DFT results

PET-OMat-S (machine-learned potential) predicts that AuGaSn (space group I4mm) has a frequency of the lowest Γ-point optical mode (negative values denote imaginary frequencies) of 21.75 cm^-1.
PET-OMAD-S (machine-learned potential) gives 2H-copper indium oxide (space group P63/mmc) a volume per atom of 13.7 Å³/atom. As measured, CuInO2 (R-3m) has a volume of 13.60 Å³/atom (diffraction).
DFT-LDA predicts that tetragonal arsenic pentafluoride (space group I4/m) has a volume per atom of 11.8 Å³/atom. Experiment gives AsF5 (P63/mmc) a volume of 15.42 Å³/atom (diffraction).
LAK gives hexagonal PdCo5 (space group P-6m2) a net spin moment of 1.58 μ_B/atom.
vdW-DF-C09 gives tetragonal potassium tetrafluoroargentate(II) (space group I4/mmm) (-0.75% (110) biaxial strain) a volume per atom of 17.1 Å³/atom. In the lab, unstrained K2AgF4 (Cmce) shows a volume of 17.95 Å³/atom (200 K, diffraction).
SevenNet-l3i5+D3(BJ) (machine-learned potential) predicts that cubic Ba7CaHf8O24 (space group Pm-3m) has a frequency of the lowest Γ-point optical mode (negative values denote imaginary frequencies) of -84.01 cm^-1.
r2SCAN meta-GGA predicts that cubic Au8S (space group F-43m) has a volume per atom of 19.8 Å³/atom.
DFT (PBEsol) predicts that cubic LuIn3 (space group Pm-3m) (remark: doubtful) has a mean Fermi velocity ⟨v_F⟩ of 7.258 10⁵ m/s.
DFT (PBEsol) gives monoclinic MoNbTi2O8 (space group C2/m) (under an applied pressure of 4 GPa) a distance from Mo to its farthest first-shell neighbor of 2.019 angstrom and a relative volume variation of -1.664 %.
HSE06@PBE gives orthorhombic Li3GeC2 (space group Imm2) (with the lattice vectors of Li3SiC2) a computed band gap of 1.55 eV.
MS2 predicts that orthorhombic B4N3P (space group Imm2) has a computed band gap of 1.03 eV.
DFT (PBE) gives tetragonal RuCoSi4 (space group P4/mmm) (under an applied pressure of 8 GPa) a DOS within ~0.2 eV of E_F of 0.392 states/eV per atom.
PET-MAD-S 1.6 (machine-learned potential) gives cubic Cu3In (space group Pm-3m) a G_H of 45.76 GPa, a Young's modulus (Voigt–Reuss–Hill average) of 121.1 GPa, an elastic stiffness coefficient c11 of 147.7 GPa, an elastic stiffness coefficient c12 of 96.93 GPa, an elastic stiffness coefficient c44 of 67.89 GPa and a Poisson's ratio (Hill) of 0.323.
DFT (PBE) predicts that aluminum antimonide has a volume per atom of 30.3 Å³/atom. As measured, it has a volume of 28.86 Å³/atom (diffraction).
PBE+D3(BJ) gives 1T-titanium diselenide (space group P-3m1) (-1% (0001) biaxial strain) a lattice constant a of 3.447 angstrom, a cell parameter along the c axis of 5.889 angstrom, a theoretical density of 5.641 g cm⁻³, an average nearest-neighbor distance ⟨d_NN⟩ of 2.534 angstrom, a shortest Ti–neighbor distance in the first coordination shell of 2.534 angstrom and a distance from Ti to its farthest first-shell neighbor of 2.534 angstrom. When unstrained TiSe2 (hexagonal, P-3m1) is measured, the density is 5.26 g/cm³. When unstrained TiSe2 (trigonal C6, P-3m1) is measured, a = 3.548, c = 5.988 Å (298 K).
DFT (PBEsol) predicts that rhombohedral Cd3Mn2Te5 (space group R-3m) (uniaxial strain ∥ [11-20]: +0.75%) (remark: not the ground state) has a volume per atom of 25.3 Å³/atom.